First-principles data

ordered InSe$_{0.5}$S$_{0.5}$ in R3m was studied in r²SCAN+rVV10, where its theoretical max. energy gap near E$_F$ equals 0.980 eV and its theoretical energy gap between occupied and unoccupied states equals 0.980 eV.

Neutral interstitial O in monoclinic CsH$_2$PO$_4$ in P2$_1$/m (32-atom cell) was studied in hybrid DFT (HSE06) (remark: doubtful: the cell's symmetry or starting geometry may have kept it from a lower structure), where its theoretical max. energy gap near E$_F$ equals 3.286 eV, its theoretical energy gap between occupied and unoccupied states equals 3.286 eV and its highest spin moment of any atom equals 1.392 μB.

As2Sb2Se3Te3 in Cm was studied in PBE0@PBE, where its theoretical max. energy gap near E$_F$ equals 0.823 eV and its theoretical energy gap between occupied and unoccupied states equals 0.823 eV.

Within MS2, a two-dimensional crystal of HgSO$_4$ is found to have a theoretical max. energy gap near E$_F$ of 2.644 eV and a theoretical energy gap between occupied and unoccupied states of 2.620 eV.

Within DFT-PBE, substitutional Sb on the Hf site in HfGeO$_4$ in C2/c (1 in 4) (remark: doubtful: the moment doesn't fit the electron count, so bands are partly filled on this k-mesh) is found to have a theoretical max. energy gap near E$_F$ of 2.178 eV and a theoretical energy gap between occupied and unoccupied states of 0.000 eV.

Within optB88-vdW, WMoS$_2$Se$_2$ in P-6m2 is found to have a theoretical max. energy gap near E$_F$ of 0.834 eV and a theoretical energy gap between occupied and unoccupied states of 0.834 eV. When WMoS2Se2 (alloy, P63/mmc) is measured, the optical gap is 1.74 eV (nanostructure, UV-Vis absorbance).

Within HSEsol, CaCdGeP2 in P63mc is found to have a theoretical max. energy gap near E$_F$ of 0.420 eV and a theoretical energy gap between occupied and unoccupied states of 0.420 eV.

Within revPBE, neutral H at an interstitial site in In$_2$GeSiO$_7$ in Cm (33-atom cell) is found to have a theoretical max. energy gap near E$_F$ of 2.575 eV and a theoretical energy gap between occupied and unoccupied states of 0.000 eV.

A neutral Se vacancy defect in GeSc$_2$SeTe$_3$ in Imm2 (35-atom cell) was studied in hybrid DFT (HSE06) (remark: doubtful), where its theoretical max. energy gap near E$_F$ equals 0.624 eV and its net spin magnetisation per cell equals 0.000 μB.

F substituting for O (site 1 of 2) in LuIn2GaO6 in R3 (1 in 24) was studied in DFT (r2SCAN), where its theoretical max. energy gap near E$_F$ equals 2.231 eV and its theoretical energy gap between occupied and unoccupied states equals 0.000 eV.

Within rSCAN, La substituting for Y (site 2 of 2) in Y2TaNbO8 in C2 (1 in 4) is found to have a theoretical max. energy gap near E$_F$ of 4.130 eV and a theoretical energy gap between occupied and unoccupied states of 4.130 eV.

Nb substituting for Ta in Ta2O5 in Cmmm (1 in 8) was studied in PW91, where its theoretical max. energy gap near E$_F$ equals 1.901 eV and its theoretical energy gap between occupied and unoccupied states equals 1.901 eV. In the lab, undoped Ta2O5 (phase not stated) shows a band gap of 4.0 eV (approximate).

Within DFT (LDA), a neutral Si vacancy defect in SnGeSi$_2$O$_8$ in Cmmm (24-atom cell) (remark: doubtful: the moment doesn't fit the electron count, so bands are partly filled on this k-mesh) is found to have a theoretical max. energy gap near E$_F$ of 2.573 eV and a theoretical energy gap between occupied and unoccupied states of 0.000 eV.

ordered Ge$_{0.375}$Si$_{0.625}$ in Pmm2 was studied in DFT-PBEsol, where its theoretical max. energy gap near E$_F$ equals 0.310 eV and its theoretical energy gap between occupied and unoccupied states equals 0.310 eV.

Within DFT (r2SCAN), S_Cl in PtK2Cl4 in P4/mmm (1 of 16 replaced) is found to have a theoretical max. energy gap near E$_F$ of 1.047 eV and a theoretical energy gap between occupied and unoccupied states of 0.653 eV.

CdSnO$_3$ in R32 was studied in HSE03, where its theoretical max. energy gap near E$_F$ equals 1.784 eV and its theoretical energy gap between occupied and unoccupied states equals 1.784 eV. As measured, CdSnO3 (perovskite) has a band gap of 3.0 eV.

Within DFT-PBEsol, AgHgAsS3 in Cc is found to have a theoretical max. energy gap near E$_F$ of 1.090 eV and a theoretical energy gap between occupied and unoccupied states of 1.090 eV. In experiments on it, the band gap is 1.9 eV (powder).

Within DFT (r2SCAN), Cu substituting for Zn in zinc-blende ZnS in F-43m (6.25% Cu) (remark: doubtful: a missing or small moment may come from starting with too little spin, or none) is found to have a theoretical max. energy gap near E$_F$ of 2.445 eV. In the lab, undoped ZnS (β, zincblende, F-43m) shows a band gap of 3.84 eV.

Neutral interstitial O in ilmenite-type ZnTiO$_3$ in R-3 (40-atom cell) was studied in HSEsol, where its theoretical max. energy gap near E$_F$ equals 4.477 eV and its theoretical energy gap between occupied and unoccupied states equals 4.477 eV. In experiments on undoped ZnTiO3 (R-3), the band gap is 3.1 eV.

Within HSE06@PBE, substitutional Bi on the Si site in sinoite (Si$_2$N$_2$O) (1 in 12) is found to have a theoretical max. energy gap near E$_F$ of 3.132 eV, a theoretical energy gap between occupied and unoccupied states of 1.188 eV, a net spin magnetisation per cell of 1 μB and a highest spin moment of any atom of 0.179 μB.

Neutral Mg on the Mn site in ilmenite-type MgMnO$_3$ (40-atom cell) was studied in revTPSS, where its theoretical max. energy gap near E$_F$ equals 1.706 eV and its theoretical energy gap between occupied and unoccupied states equals 0.000 eV.

Within HSE06@PBE, ordered CdTe$_{0.75}$Se$_{0.25}$ in R3m (under -3% of biaxial strain in the (111) plane) is found to have a theoretical max. energy gap near E$_F$ of 1.385 eV and a theoretical energy gap between occupied and unoccupied states of 1.385 eV.

A neutral O vacancy defect (3-fold site) in α-V$_2$O$_5$ (28-atom cell) was studied in DFT-PBEsol (remark: doubtful: the moment doesn't fit the electron count, so bands are partly filled on this k-mesh), where its theoretical max. energy gap near E$_F$ equals 1.160 eV and its theoretical energy gap between occupied and unoccupied states equals 0.000 eV. Experimentally, undoped V2O5 (Pmmn) has a band gap of 2.2 eV (indirect).

Neutral Sr on the Ba site in ordered Sr$_{0.5}$Ba$_{0.5}$H$_2$ in P4/mmm (24-atom cell) was studied in DFT (LDA), where its theoretical max. energy gap near E$_F$ equals 0.411 eV and its theoretical energy gap between occupied and unoccupied states equals 0.411 eV.